* MnAsSe4 (space group C2/m, No. 12): r²SCAN+rVV10 (remark: the magnetic order is undecided) highest magnetic moment on any atom 3.06 Bohr magnetons, saturation magnetic polarisation Js 0.21 T, unsigned degree of spin polarisation at EF 28 %, E(lowest non-FM order) − E(FM) 5 meV per magnetic atom
* Ti2VO5 (space group C2/c, No. 15): DFT-HSE06 highest magnetic moment on any atom 2.07 Bohr magnetons, saturation magnetic polarisation Js 0.00 T, E(lowest non-FM order) − E(FM) -15 meV per magnetic atom
* Co6AlGe (space group P4/mmm, No. 123): DFT-PBEsol highest magnetic moment on any atom 1.63 Bohr magnetons, saturation magnetic polarisation Js 1.03 T, unsigned degree of spin polarisation at EF 64 %, E(lowest non-FM order) − E(FM) 123 meV per magnetic atom
* MoO(PO4) (space group P4/n, No. 85): r²SCAN+U (remark: the magnetic order is undecided) highest magnetic moment on any atom 0.43 Bohr magnetons, saturation magnetic polarisation Js 0.14 T, E(lowest non-FM order) − E(FM) 0.0 meV per magnetic atom
* Nb2Co3Ge (space group P63/mmc, No. 194): DFT-r2SCAN highest magnetic moment on any atom 1.88 Bohr magnetons, saturation magnetic polarisation Js 0.91 T, unsigned degree of spin polarisation at EF 17 %, E(lowest non-FM order) − E(FM) 44 meV per magnetic atom
* DyMn2Ge2 (space group I4/mmm, No. 139): DFT-r2SCAN (remark: 4f moments left out) highest magnetic moment on any atom 3.53 Bohr magnetons, saturation magnetic polarisation Js 0.00 T, unsigned degree of spin polarisation at EF 0.00 %, E(lowest non-FM order) − E(FM) -55 meV per magnetic atom [expt.: ordered moment 10.2 μB (for Dy, neutron diffraction)]
* ZrNbNi6 (space group P4/mmm, No. 123): DFT-r2SCAN highest magnetic moment on any atom 0.27 Bohr magnetons, saturation magnetic polarisation Js 0.10 T, unsigned degree of spin polarisation at EF 59 %, E(lowest non-FM order) − E(FM) 9 meV per magnetic atom
* Ba16FeSc7Mo8O48 (space group I4/mmm, No. 139): r²SCANh (remark: the magnetic order is undecided) highest magnetic moment on any atom 3.47 Bohr magnetons, saturation magnetic polarisation Js 0.12 T
* LaGd7Nb8O32 (space group C2): DFT-r2SCAN (remark: the magnetic order is undecided) highest magnetic moment on any atom 6.88 Bohr magnetons, saturation magnetic polarisation Js 0.13 T, E(lowest non-FM order) − E(FM) -1 meV per magnetic atom
* Sr12Mn6O23 (space group P-1, No. 2): r²SCAN+U+rVV10 highest magnetic moment on any atom 3.13 Bohr magnetons, saturation magnetic polarisation Js 0.00 T, E(lowest non-FM order) − E(FM) -30 meV per magnetic atom
* Bi8Ir7SbO32 (space group P1, No. 1): r²SCANh (remark: the magnetic order is undecided) highest magnetic moment on any atom 0.71 Bohr magnetons, saturation magnetic polarisation Js 0.04 T
* Fe4CoAl (space group P4/mmm, No. 123): DFT-r2SCAN highest magnetic moment on any atom 2.91 Bohr magnetons, saturation magnetic polarisation Js 1.97 T, unsigned degree of spin polarisation at EF 47 %, E(lowest non-FM order) − E(FM) 5 meV per magnetic atom